Calculated properties

compound, symmetry, system, functional, remark, result, experimental value
NbMo2S3Se3, P3m1, +0.5% uniaxial strain along [1-100], GFN1-xTB (tight binding), doubtful: it relaxed to a cell whose proportions differ from the given one's by over 8%, D(E) averaged from about 0.2 eV below to about 0.2 eV above EF 0.513 states/eV per atom; E_strained − E_unstrained 0.186 meV/atom; σ_uniaxial (tensile > 0) 0.585 GPa, -
WCr2PtC, P4/mmm, "+1% biaxial strain in the (001) plane, other dimensions held", rMGGAC, -, D(E) averaged from about 0.4 eV below to about 0.4 eV above EF 0.624 states/eV per atom; largest single-site spin moment (m_max) 2.395 μ_B, -
TiVN2, R-3m, -2.4% uniaxial strain along [11-20], PBEsol, -, V/N 8.8 Å³/atom, -
Zr2Cu3AgSi4, C222, -, HSE06, -, D(E) averaged from about 0.2 eV below to about 0.2 eV above EF 0.149 states/eV per atom, -
SrLaN, P4/nmm, -, optB88-vdW, without LO-TO splitting, highest-frequency Γ mode without LO–TO splitting 400 cm-1, -
VPd2Cu, Fmmm, -, MACE-MPA-0 (machine-learned potential), -, E_f -0.19 eV/atom, -
NbAs, I41md, -1.5% uniaxial strain along [110], PBEsol, -, E_strained − E_unstrained 3.720 meV/atom; σ_uniaxial (tensile > 0) -4.935 GPa, -
NiPt3Si8, Pm-3m, +2.4% biaxial strain in the (110) plane, LAK, doubtful, RI at 589 nm 3.217; imaginary part of the refractive index at 589 nm 1.575, -
Sc2In2BN5, R3m, -, HSE06, -, conduction-band effective mass 0.36 m_e, -
RuGaCl6, R-3, -3% biaxial strain in the (0001) plane, HSE06, -, calculated band gap Eg 1.59 eV, -
AgSe2O5, C2/c, -4.5% biaxial strain in the (001) plane, HSE06+D3(BJ), -, calculated band gap Eg 0.00 eV, -
SnPtS2Se2, Pm, on the lattice of TiPtS2Se2, HSE06+D3(BJ), -, calculated direct band gap 1.418 eV, -
TiSeTe, P3m1, -, optB88-vdW, -, V/N 25.6 Å³/atom, -
TiCl2, Fmm2, "+1% biaxial strain in the (010) plane, other dimensions held", r2SCAN+rVV10, doubtful, mh* (harmonic average over directions) 1.328 m_e, -
FePd4Ni4, C2/m, +2% biaxial strain in the (100) plane, EV93, -, D(E) averaged from about 0.2 eV below to about 0.2 eV above EF 1.133 states/eV per atom; degree of spin polarisation around EF -76.52 %; largest single-site spin moment (m_max) 3.197 μ_B, -
C6H6BIO2, P-1, at 1 GPa, rVV10, doubtful, mh* (harmonic average over directions) 2.773 m_e, -
BaSiS3, C2/m, on the lattice of BaSiSe3, HSE06, -, calculated band gap Eg 3.95 eV, -
CuCdZn5O7, R3m, -, MACE-MPA-0 (machine-learned potential), -, elastic constant C44 22.80 GPa; ν_VRH 0.381; polycrystalline longitudinal elastic wave velocity vl 5.312 km s⁻¹; shear sound speed (polycrystalline) 2.327 km s⁻¹; θD from the mean sound velocity 333.4 K, -
Zr4WN5, R-3m, -, MACE-MPA-0 (machine-learned potential), without LO-TO splitting, highest-frequency Γ mode without LO–TO splitting 458 cm-1, -
ordered Ga0.75Al0.25Se0.75S0.25, P3m1, at 1.5 GPa, HSE06+D3(BJ), -, calculated band gap Eg 1.64 eV, -
CaMnO2, P4/mmm, -, RPA@r2SCAN, not the ground state, E_f -2.45 eV/atom, -
ordered Zr0.5Ti0.5Te2, P2/m, +2.4% biaxial strain in the (100) plane, r2SCAN+D3(BJ), -, longest center-to-vertex distance in the Zr coordination polyhedron 2.900 angstrom; strain perpendicular to the (100) plane -1.353 %, -
NiBiNO, P4/nmm, -, HSEsol, -, D(E) averaged from about 0.2 eV below to about 0.2 eV above EF 0.112 states/eV per atom, -
Ti3Ir3Ge2Si, P-62m, -, r2SCAN, -, V/N 14.9 Å³/atom, -
Ru9O10, P-1, -, PBEsol+DMFT, -, largest paramagnetic-state d-shell local moment at long times 0.910 μ_B; max. instantaneous d moment 1.835 μ_B; ratio of the quasiparticle effective mass to the band mass 1.798, -
Re4Fe2PtPd3, P4mm, -, r2SCAN, -, D(E) averaged from about 0.2 eV below to about 0.2 eV above EF 0.840 states/eV per atom; degree of spin polarisation around EF 5.68 %; largest single-site spin moment (m_max) 2.390 μ_B, -
AgIn3P2Te2, P-4m2, -, PBEsol, -, arithmetic mean of the Voigt and Reuss shear moduli 20.21 GPa; Hill Young's modulus EH 54.05 GPa; elastic constant C11 86.52 GPa; elastic constant C12 32.36 GPa; elastic constant C13 46.20 GPa; elastic constant C33 75.03 GPa, -
Ni2AgCuIn2, P3m1, -, MACE-MPA-0 (machine-learned potential), -, E_f 0.02 eV/atom, -
SrAl2TiO6, R32, -, LDA, -, E_f -3.25 eV/atom, -
U2OsC2, I4/mmm, -, PET-OMat-S (machine-learned potential), without LO-TO splitting, highest-frequency Γ mode without LO–TO splitting 596 cm-1, -
1T-PtTe2, -, -, SCAN, -, D(E) averaged from about 0.2 eV below to about 0.2 eV above EF 0.395 states/eV per atom; avg. Fermi velocity vF 5.642 10⁵ m/s, -
ZrPo, P63/mmc, +1.5% uniaxial strain along [1-100], PET-MAD-S 1.6 (machine-learned potential), -, V/N 26.1 Å³/atom, unstrained ZrPo (P63/mmc): volume = 24.30 Å³/atom (diffraction)